First-principles data

| Crystal | Symmetry | System | Method | Result | measured |
|---|---|---|---|---|---|
| rock-salt HgSe | Fm-3m | at 4.5 GPa | mBEEF | V/N 22.1 Å^3/atom | HgSe (F-43m) at ambient pressure: volume = 28.07 Å³/atom (diffraction) |
| MnCu2SiS3Se | Cm, No. 8 | cell parameters taken from Cu2CdSiS3Se | DFT-r2SCAN | magnetic moment per atom 0.62 Bohr magnetons per atom | - |
| copper(I) tetracyanoborate | P-43m, No. 215 | under biaxial strain of -2% in the (110) plane | PBEsol+DMFT | highest long-lived on-site d-electron moment in the paramagnetic (PM) phase 0.002 Bohr magnetons; instantaneous d-shell moment (maximum over sites) 0.328 Bohr magnetons | - |
| Rh2FeHf3 | P4/mmm, No. 123 | +2.4% (001) biaxial strain, out-of-plane dimension fixed | DFT-r2SCAN | DOS within ~0.2 eV of EF 0.659 states/eV per atom; spin polarization P close to the Fermi level 16.33 %; max. atomic spin moment ms 1.759 Bohr magnetons; average in-plane stress (σxx + σyy)/2 (tensile > 0) 8.206 GPa | - |